Q: What does r2SCAN+rVV10 give for Ge3Se4 (P212121, no. 19)?
A: The calculated E_gap is 0.7 eV.

Task: estimate the HSE06 result for SnZnLi2S4 (Pmn21, no. 31).
Answer: calculated E_gap 3.0 eV
When SnZnLi2S4 (phase not stated) is measured, the band gap is 2.87 eV.

Task: estimate the G0W0 with spin-orbit coupling result for Ba4NaB3N6 (Im-3m, no. 229).
Answer: calculated E_gap 3.7 eV

Task: estimate the HSE06+D3 result for CdBeS2 (Pna21).
Answer: calculated E_gap 3.7 eV

Q: What does HSE06 give for BeAl2SiN4 (Pc)?
A: The calculated E_gap is 6.4 eV.

Q: What does DD-RSH-CAM with spin-orbit coupling give for barium copper tin sulfide (P3121, no. 152)?
A: The calculated E_gap is 2.4 eV.
When it is measured, the band gap is 1.96 eV (powder, 295 K, diffuse reflectance).

Task: estimate the HSE06 result for α-BaHfP2O8.
Answer: calculated E_gap 6.9 eV

Q: What does r²SCAN give for In2AgSbTe2 (Cm, no. 8)?
A: The calculated E_gap is 0.3 eV.